MgGa2SnN4 (I-42m) / r²SCAN (remark: without LO-TO splitting) / highest phonon wavenumber at q = 0 (without LO–TO splitting): 666 cm-1
GaCuPdMg (F-43m, cubic) / MACE-MPA-0 (machine-learned potential) (remark: without LO-TO splitting) / highest phonon wavenumber at q = 0 (without LO–TO splitting): 258 cm-1
GaZn2SrSi (I4mm, tetragonal), ε_[100] = +0.8%, uniaxial / PBEsol (remark: without LO-TO splitting) / highest phonon wavenumber at q = 0 (without LO–TO splitting): 319 cm-1
Na2TaBiO6 (R3), +0.8% biaxial strain in the (10-10) plane / r²SCAN (remark: without LO-TO splitting) / highest phonon wavenumber at q = 0 (without LO–TO splitting): 817 cm-1
BaCuScSe3 (P21/m) / PET-MAD-S 1.6 (machine-learned potential) (remark: without LO-TO splitting) / highest phonon wavenumber at q = 0 (without LO–TO splitting): 259 cm-1
AuTaTi (P4/nmm, tetragonal) / SevenNet-0 (machine-learned potential) (remark: without LO-TO splitting) / highest phonon wavenumber at q = 0 (without LO–TO splitting): 224 cm-1
Na2PdS2 (Immm) / PBEsol (remark: without LO-TO splitting) / highest phonon wavenumber at q = 0 (without LO–TO splitting): 326 cm-1
BaNaSF (P4/nmm, tetragonal), ε_[001] = +3.6%, uniaxial / PBEsol (remark: without LO-TO splitting) / highest phonon wavenumber at q = 0 (without LO–TO splitting): 316 cm-1
BaCaGe2O6 (Fm-3m) / r²SCAN (remark: without LO-TO splitting) / highest phonon wavenumber at q = 0 (without LO–TO splitting): 778 cm-1
Gd6TeO12 (R-3) / SevenNet-l3i5 (machine-learned potential) (remark: without LO-TO splitting) / highest phonon wavenumber at q = 0 (without LO–TO splitting): 641 cm-1
GaCuGe (F-43m, cubic) / r²SCAN (remark: without LO-TO splitting) / highest phonon wavenumber at q = 0 (without LO–TO splitting): 192 cm-1
rhombohedral Sb (R-3m, rhombohedral) / PET-OMAD-S (machine-learned potential) (remark: without LO-TO splitting) / highest phonon wavenumber at q = 0 (without LO–TO splitting): 135 cm-1; vs measured: highest zone-centre phonon = 155.8 cm⁻¹ (single crystal, 7 K, femtosecond pump-probe reflectivity)
Li5PS (P4/mmm, tetragonal) / PBEsol (remark: without LO-TO splitting) / highest phonon wavenumber at q = 0 (without LO–TO splitting): 483 cm-1
VS2 (R3m, rhombohedral) / r2SCAN+D3(BJ) (remark: without LO-TO splitting) / highest phonon wavenumber at q = 0 (without LO–TO splitting): 443 cm-1; vs measured: VS2 (P-3m1): highest zone-centre phonon = 390 cm⁻¹ (powder, 5 K, far-infrared absorption in a CsI pellet)
ZnGa2STe2Se (P1) / PBEsol (remark: without LO-TO splitting) / highest phonon wavenumber at q = 0 (without LO–TO splitting): 313 cm-1
Mg3Ir2Rh (P4/mmm, tetragonal), in the RhNi2Mg3 lattice / PBEsol (remark: without LO-TO splitting) / highest phonon wavenumber at q = 0 (without LO–TO splitting): 361 cm-1